crystal & space group & system & measured & theory & remark & result \\
\hline
TaRe2S2Se4 & P3m1 & - & - & r2SCAN-L & doubtful: it includes the strain energy of another functional's geometry & enthalpy of formation -0.49 eV/atom \\
orthorhombic PbCsBr$_{3}$ & Pnma & - & volume 39.83 Å³/atom (diffraction) & MACE-MPA-0 (machine-learned potential) & - & atomic volume 40.8 Å³/atom \\
SnZn$_{4}$GeO$_{8}$ & C2/m & - & - & DFT-LDA & - & calculated bandgap 1.15 eV \\
B2 TiNi & - & - & band gap 0 eV (austenite, metallic, no gap) & DFT-LDA & - & calculated bandgap 0.00 eV \\
Nb$_{7}$Ge & Pm$\bar{3}$ & - & - & HSE06 hybrid DFT & without LO-TO splitting & top zone-centre optical mode 272 cm⁻¹ \\
Ga$_{3}$B$_{2}$As$_{4}$Sb & Cm & in the In$_{3}$B$_{2}$As$_{4}$Sb lattice & - & HSE06 hybrid DFT & - & calculated bandgap 0.68 eV \\
ordered MgS$_{0.25}$Se$_{0.75}$ & Pmm2 & - & - & PET-OMat-S+D3(BJ) (machine-learned potential) & - & atomic volume 24.9 Å³/atom \\
AgYTe$_{2}$ & C2/m & - & - & r2SCAN meta-GGA & - & hole effective mass m$_{h}$* harmonically averaged over directions 0.302 m₀; polycrystalline shear modulus in the Voigt-Reuss-Hill approximation 17.36 GPa; Hill-averaged Young's modulus 44.66 GPa; ν$_{VRH}$ 0.286; longitudinal sound velocity v$_{l}$ (polycrystalline) 3.102 km s⁻¹ \\